Formula	Space group	System	Functional	Remark	Result	experimental value
Ti4S2Te3Se3	Pm	-	HSE06	doubtful: it includes the strain energy of another functional's geometry	energy of formation -1.05 eV/atom	-
Co₂BC₃	Fmmm	-	r²SCAN	-	density of states within about 0.4 eV of the Fermi level 0.431 states/eV per atom	-
Mo₃V₃Ge₂	Pmm2	on the lattice of V3Cr3Ge2	r²SCAN	-	calculated band gap 0.00 eV	-
neptunium monoselenide	Pm3̄m	-	HSE06	-	calculated band gap 0.00 eV	-
CoMo2Ru3	P-6m2	-	PBEsol	-	net moment 0.25 μB/atom	-
cubic cobalt monoxide	Fm3̄m	-	PBEsol	not the ground state; doubtful	density of states within about 0.2 eV of the Fermi level 2.002 states/eV per atom	-
ordered Hg₀.₃₇₅Cd₀.₆₂₅S₀.₈₇₅Se₀.₁₂₅	P3m1	-	Stillinger-Weber (force field)	without LO-TO splitting	top optical phonon 378 cm-1	-
carbon disulphide	Pbcn	at 1.5 GPa	CHGNet 0.3.0+D3(BJ) (machine-learned potential)	doubtful: it relaxed to a cell whose proportions differ from the given one's by over 8%	volume 22.7 Å³/atom	-
Pt₃CoY₂Si₄	P4̄m2	-	HSE12s	-	density of states within about 0.2 eV of the Fermi level 0.348 states/eV per atom; spin polarisation near the Fermi level -5.53 %; largest spin moment on one atom 1.961 μB	-
FeBaTeO₆	P312	-	HSE06	-	calculated band gap 2.96 eV	-
K2O	Pnma	-	r²SCAN	-	bulk modulus 30 GPa	-
ordered GaSe₀.₅S₀.₅	-	two-dimensional crystal	HSE06@PBE	doubtful	ionization energy 6.35 eV	-
Ni₇Ir	Fm3̄m	+1.5% uniaxial strain along [001]	PBEsol	-	density of states within about 0.2 eV of the Fermi level 1.806 states/eV per atom; spin polarisation near the Fermi level -48.19 %; largest spin moment on one atom 0.780 μB; energy relative to the unstrained cell 1.343 meV/atom; uniaxial stress, positive in tension 2.747 GPa	-
LiAu₆Mn	C2/m	-	r²SCAN	doubtful: it includes the strain energy of another functional's geometry	energy of formation -0.29 eV/atom	-
Al₃BN₃Sb	Amm2	-	OFR2	-	energy of formation -0.63 eV/atom	-
Zr₂HfC₂	Immm	-	HSE06	-	calculated band gap 0.00 eV	-
Zn₄Pd	Immm	-	PET-OMAD-S (machine-learned potential)	-	lowest optical phonon at the zone centre (negative if imaginary) 88.10 cm⁻¹	-
B7As3Sb4	R3	-3.6% biaxial strain in the (0001) plane, other dimensions held	HSEsol	-	calculated smallest direct gap 2.279 eV	-
RhIrZrMg	P4̄2m	-	r²SCAN	-	bulk modulus 172 GPa	-
orthorhombic potassium aluminate	-	-	r²SCAN+rVV10	-	volume 14.1 Å³/atom	volume 14.35 Å³/atom (300 K, diffraction)
hexagonal lithium peroxide	-	-0.75% uniaxial strain along [1-100]	HSE06	-	volume 8.0 Å³/atom	unstrained LiO (P63/mmc): volume 8.37 Å³/atom (diffraction)
ordered Zr₁.₅Ti₁.₅Ga	P6̄m2	on the lattice of Zr3Ti3Sn2	BLYP	doubtful: the average over energy may be far from the value at the Fermi level itself, and can even change the other way	density of states within about 0.2 eV of the Fermi level 0.986 states/eV per atom	-
Mg2CdY3Cu3	Amm2	-0.75% biaxial strain in the (001) plane	HSE06	-	density of states within about 0.2 eV of the Fermi level 0.634 states/eV per atom; energy relative to the unstrained cell 0.820 meV/atom; mean in-plane stress, positive in tension -0.768 GPa	-
PbPt₅Ge	P4/mmm	-	r²SCAN-L	-	volume 17.3 Å³/atom	-